* Ti4WO11 (P21/m): r²SCAN+rVV10 volume 11.5 Å³ per atom
* IrSbP (P213): r²SCAN+rVV10 volume 18.4 Å³ per atom
* Ba2Gd2Co6B6Br (Amm2): r2SCAN volume 15.2 Å³ per atom
* Sc3B5Bi (P-3m1): r2SCAN volume 13.1 Å³ per atom
* Zr2Ti5Al13 (P4/mmm): r2SCAN volume 16.5 Å³ per atom
* Cu2TiSi4O12 (C2/m): r²SCAN+U+rVV10 volume 11.9 Å³ per atom
* BeB2N2 (R-3m): r2SCAN volume 6.1 Å³ per atom
* ordered GeTa0.5Nb1.5Te4 (P1): r²SCAN+rVV10 volume 26.4 Å³ per atom
* Mg2ZnBeTe4 (Pc): r²SCAN+rVV10 volume 29.1 Å³ per atom
* Sr3B8O13F4 (Cm): r2SCAN volume 9.3 Å³ per atom
* As2P2S7 (P21/c): r²SCAN+rVV10 volume 24.8 Å³ per atom [measured: volume = 25.00 Å³/atom (diffraction)]
* Nb2Cu (Fmmm): r2SCAN volume 15.9 Å³ per atom
* CuAl2Sn2As5 (C2): r²SCANh volume 24.2 Å³ per atom
* LaYCdSe4 (Imma): r²SCAN+rVV10 volume 30.2 Å³ per atom
* Ra4Nb6O13 (P4): r2SCAN volume 16.4 Å³ per atom
* dibarium trisilicate (Ba2Si3O8) (P21/c): r2SCAN volume 15.8 Å³ per atom [measured: volume = 15.64 Å³/atom (diffraction)]